K2MgNb2O4F6 in Fmm2; r2SCAN+rVV10; mean atomic volume 13 Å³ per atom
Y(NH2)3 in R-3; r2SCAN meta-GGA; mean atomic volume 10 Å³ per atom
Ce7Ni2O16 in I41/amd; r2SCAN+U; mean atomic volume 13 Å³ per atom
Tl2Si2O5 in Fm-3m; HSE06 hybrid DFT; mean atomic volume 21 Å³ per atom
BSF in P-3m1; optB86b-vdW; mean atomic volume 14 Å³ per atom
Cs7Sr4Ta6O20 in I4/mmm; r2SCAN+rVV10; mean atomic volume 27 Å³ per atom
Hf5Sn3 in P63/mcm; r2SCAN meta-GGA; mean atomic volume 22 Å³ per atom; vs measured: volume 22.19 Å³/atom (diffraction)
(NH4)3CsSn4F12 in R3; r2SCAN meta-GGA; mean atomic volume 14 Å³ per atom
KPt2In2 in I4/mmm; r2SCAN+rVV10; mean atomic volume 23 Å³ per atom
Zr3HgPbB4Bi in P3m1; r2SCAN meta-GGA; mean atomic volume 17 Å³ per atom
Ta2Cu2CS2 in P-3m1; r2SCAN meta-GGA; mean atomic volume 14 Å³ per atom
ordered Ta0.5Nb0.5C in P63/mmc, no spin; r2SCAN meta-GGA; mean atomic volume 11 Å³ per atom
La5Si3 in P63/mcm; r2SCAN meta-GGA; mean atomic volume 30 Å³ per atom; vs measured: La5Si3 (I4/mcm): volume 28.05 Å³/atom (diffraction)
AgIn(CO3)2 in R-3; HSE06 hybrid DFT; mean atomic volume 12 Å³ per atom
CsHf6Si10Te2 in P-4m2; r2SCAN+rVV10; mean atomic volume 19 Å³ per atom
Cu13Se2S5 in P21; r2SCAN meta-GGA; mean atomic volume 16 Å³ per atom